Ge3N4 (I-43d), +0.75% biaxial strain in the (111) plane | DFT-PBEsol | electron band mass: 0.21 m₀
ScCu2 (I4/mmm) | DFT-PBEsol | wavenumber of the lowest-lying optical phonon at the Brillouin zone centre (negative if imaginary): 163.8 cm^-1
KLaZr2O6 (I-42m), under 4.5 GPa | HSE06@PBE | calculated bandgap energy: 5.96 eV
FeCo2Ni (P-6m2) | WC | magnetic moment: 1.57 μB/atom
YGaN2 (P3m1) | DFT-PBEsol | mh* (harmonic average over directions): 3.696 m₀ | shear modulus (VRH average): 38.75 GPa | Hill-averaged Young's modulus: 105.9 GPa | c11: 193.6 GPa | c12: 88.20 GPa
Cr2WMoN4 (P3m1), ε_biax = +1.6% in the (0001) plane | PET-OMAD-S (machine-learned potential) | strain energy: 8.908 meV/atom | average in-plane stress (tensile positive): 9.752 GPa
2H-BaMnO3 (P63/mmc) | DFT-r2SCAN (remark: without LO-TO splitting) | highest optical phonon frequency at Γ: 683 cm^-1; vs expt.: highest zone-centre phonon 660 cm⁻¹ (300 K, Raman scattering)
Cd2HgTe3 (I-4m2) | LDA+U | compression modulus: 46 GPa